{"formula": "rock-salt yttrium nitride", "case": "-1.5% strain applied along the [110] axis", "expt.": "unstrained YN (Fm-3m): volume 14.65 Å³/atom (diffraction)", "xc": "MACE-MPA-0 (machine-learned potential)", "volume per atom [A^3/atom]": 14.7}
{"formula": "cubic SnTiO3", "sg": "Pm-3m", "xc": "r²SCAN+rVV10", "volume per atom [A^3/atom]": 11.9}
{"formula": "As5Ga4In", "sg": "No. 160", "case": "+1.6% strain applied along the [1-100] axis", "xc": "PBE", "volume per atom [A^3/atom]": 25.1}
{"formula": "ZnSiO3 (zinc metasilicate)", "sg": "No. 8", "case": "+2% isotropic strain within the (001) plane", "expt.": "unstrained ZnSiO3 (C2/c): volume 11.05 Å³/atom (diffraction)", "xc": "rigid-ion Morse (force field)", "volume per atom [A^3/atom]": 10.3}
{"formula": "YTaO4 (yttrium tantalate)", "sg": "No. 115", "expt.": "YTaO4 (P2/c): volume 12.25 Å³/atom (diffraction)", "xc": "MACE-MPA-0+D3(BJ) (machine-learned potential)", "volume per atom [A^3/atom]": 11.4}
{"formula": "Ge4PtSe3Te2", "sg": "No. 160", "xc": "PBEsol", "volume per atom [A^3/atom]": 21.9}
{"formula": "Al3As3Mn6Zr", "sg": "No. 187", "case": "+3% isotropic strain within the (0001) plane", "xc": "PET-OMat-S (machine-learned potential)", "volume per atom [A^3/atom]": 14.9}
{"formula": "Ta7NbC2N2", "sg": "Pm", "case": "-3.6% biaxial strain in the (010) plane", "xc": "r²SCAN", "volume per atom [A^3/atom]": 13.0}
{"formula": "MgHgO2", "sg": "P3m1", "xc": "r²SCAN", "volume per atom [A^3/atom]": 14.4}
{"formula": "Bi5GaIn5Sb", "sg": "No. 25", "xc": "PBE+D3(BJ)", "volume per atom [A^3/atom]": 28.5}
{"formula": "Br6NiSn", "sg": "No. 146", "xc": "rev-vdW-DF2", "volume per atom [A^3/atom]": 28.3}
{"formula": "ScTaO4", "sg": "P-4m2", "case": "at 4 GPa", "xc": "PBEsol", "volume per atom [A^3/atom]": 10.2}
{"formula": "L12 NbRh3", "case": "at p = 7.5 GPa", "expt.": "NbRh3 (Pm-3m) at ambient pressure: volume 14.34 Å³/atom (diffraction)", "xc": "PET-OMat-S (machine-learned potential)", "volume per atom [A^3/atom]": 14.4}
{"formula": "CGe2Si2Sn", "sg": "No. 156", "xc": "PBEsol", "volume per atom [A^3/atom]": 19.1}
{"formula": "As2Ga2P2PbSn", "sg": "No. 8", "xc": "r²SCAN", "volume per atom [A^3/atom]": 21.9}
{"formula": "Cs2NaInCl6 (cesium sodium indium chloride)", "sg": "No. 123", "case": "at p = 8 GPa", "xc": "PBEsol", "volume per atom [A^3/atom]": 23.6}